crystal  symmetry  case  method  remark  atomic volume [Å³ per atom]  lab value
GaB2N2As  No. 8  -  LDA  -  9.8  -
Sr2ZrPbO6  P4/mmm  -  SevenNet-0 (machine-learned potential)  -  15.2  -
CuAu-ordered Ga2AsSb  P-4m2  -  MACE-MPA-0 (machine-learned potential)  -  26.7  -
Au4In7Sb  Amm2  +1.5% uniaxial strain along [010]  PBEsol  -  23.8  -
ordered Mg0.375Zn0.625O  No. 6  Pm configuration, 46% heteroatomic pairs  LDA  -  11.5  -
MgTe  F-43m  -  PBE  -  35.2  MgTe (P63mc): volume 32.42 Å³/atom (diffraction)
fcc Fe  Fm-3m  -  PET-OMat-S (machine-learned potential)  not the ground state  10.3  volume 11.58 Å³/atom (diffraction)
klockmannite CuSe  P63/mmc  -  PET-MAD-S 1.6 (machine-learned potential)  -  19.9  volume 19.31 Å³/atom (diffraction)
PtSi5C5Sn  No. 156  under uniaxial strain of +0.8% in the [1-100] direction  PET-OMat-S (machine-learned potential)  -  12.7  -
hafnium germanate (HfGeO4)  No. 115  pressure: 3 GPa  revTPSS  -  10.3  HfGeO4 (I41/a) at ambient pressure: volume 10.34 Å³/atom (diffraction)
NbWV2S8  No. 187  ferromagnetically ordered  PBE+D3(BJ)  -  17.3  -
VSnS4  P2/m  -1.6% uniaxial strain along [001]  PBE+D3(BJ)  -  19.4  -